DFT results

Formula & Symmetry & System & expt. & Method & Calculated minimum direct band gap [eV] \\
\hline
Ca2SrSnF8 & P4mm & - & - & HSE06@PBE & 4.839 \\
monoclinic Zn$_2$SeTe & P2, #3 & - & ZnSe0.5Te0.5 (alloy, F-43m): band gap = 2.12 eV & HSE06@PBE & 1.294 \\
trigonal Cd$_2$SeTe & P3m1, #156 & -2% uniaxial deformation along [1-100] & - & hybrid DFT (HSE06) & 0.717 \\
tetragonal YSc$_2$InN$_4$ & I-4m2, #119 & -3% uniaxial deformation along [110] & - & DFT (PBE) & 0.620 \\
InGaAl4N6 & Cm & (010) plane strained biaxially by -1% & - & HSE06@PBE & 3.598 \\
cubic zirconia (ZrO$_2$) & Fm-3m, #225 & - & ZrO2 (monoclinic, P21/c): smallest direct gap = 5.3 eV (electron energy loss spectroscopy) & PW91 & 3.977 \\
monoclinic magnesium metagermanate (MgGeO$_3$) & C2/m, #12 & -0.75% uniaxial deformation along [100] & unstrained MgGeO3 (Pbca): optical gap = 5.68 eV (polycrystal, 295 K, diffuse reflectance) & DFT (PBE) & 2.775 \\
rhombohedral LaGaO3 & R-3c & +1.5% uniaxial strain along [0001] & unstrained LaGaO3 (orthorhombic perovskite, Pnma): band gap = 4.4 eV & r²SCAN+D4 & 4.667 \\
trigonal GeSi$_2$ & P-3m1, #164 & biaxially strained by +1% in the (0001) plane & - & HSE06@PBE & 1.639 \\
GeTeO4 & Cmmm & - & - & DFT (PBE) & 1.473 \\
quartz (silica) & P3$_1$21, #152 & biaxially strained by -1.2% in the (0001) plane & unstrained SiO2 (P42/mnm): optical gap = 8.75 eV (single crystal, 290 K, optical absorption threshold) & HSE06@PBE & 8.018 \\
orthorhombic GaB$_3$N$_2$As$_2$ & Pmm2, #25 & - & - & rVV10 & 1.089 \\
orthorhombic Cu$_3$VSe$_2$S$_2$ & Cmm2, #35 & - & - & DFT (PBEsol) & 1.244 \\
rhombohedral GaAl$_4$PAs$_4$ & R3m, #160 & - & - & DFT (PBE) & 1.257 \\
rhombohedral LiAuCl$_2$ & R-3m, #166 & - & - & PBE+D3(BJ) & 1.499 \\
tetragonal Ba$_3$Sn$_2$ & P4$_3$2$_1$2, #96 & - & - & DFT (r2SCAN) & 0.806 \\
tetragonal SnSi$_4$Ge$_5$ & I-4, #82 & - & - & DFT (r2SCAN) & 1.492 \\
SnSi2N4 & Imma & - & - & DFT (r2SCAN) & 2.311 \\
tetragonal BaLaAlO$_4$ & I4mm, #107 & - & - & HSE06@PBE & 4.708 \\
α-cristobalite-type carbon dioxide & - & under 9 GPa & - & HSE06@PBE & 9.263 \\
monoclinic In$_3$Al$_5$N$_8$ & Pm, #6 & in the unit cell of Ga$_3$Al$_5$N$_8$ & - & DFT (PBEsol) & 2.136 \\
tetragonal barium zirconate (BaZrO$_3$) & I4/mcm, #140 & - & BaZrO3 (cubic perovskite, Pm-3m): smallest direct gap = 4.86 eV (UV-visible transmittance) & GW (G0W0@PBEsol) & 4.823 \\
hexagonal In$_2$GaAlO$_6$ & P-6m2, #187 & under 9 GPa & - & HSE06@PBE & 3.879 \\
rhombohedral Zn$_2$SSe & R3m, #160 & - & - & DFT (PBE) & 1.270 \\
trigonal Al$_2$PAs & P3m1, #156 & biaxially strained by +1% in the (0001) plane & - & HSE06@PBE & 2.955 \\
tetragonal Mg$_3$ZnO$_4$ & P4/mmm, #123 & -3.6% uniaxial deformation along [001] & - & GW (G0W0@PBE) & 5.526 \\
monoclinic In$_2$Ga$_2$AlAs$_5$ & Cm, #8 & +0.5% uniaxial deformation along [001] & - & DFT (r2SCAN) & 0.662 \\
rhombohedral MgB$_2$ZrO$_6$ & R-3, #148 & - & - & GW (G0W0@PBEsol) & 6.905 \\
trigonal MgSn$_2$Zn$_3$Se$_6$ & P31m, #157 & - & - & DFT (PBEsol) & 0.660 \\
CdZnSe2 & P3m1 & at 6 GPa & CdZnSe2 (alloy, F-43m) at ambient pressure: band gap = 2.1 eV (experimental value quoted from Adachi's 2009 compilation) & HSE06@PBE & 1.854 \\
Al4Se3S & P3m1 & - & - & PBEsol+D3(BJ) & 2.096 \\
cubic AgBaF$_3$ & Pm-3m, #221 & - & - & DFT (r2SCAN) & 2.411 \\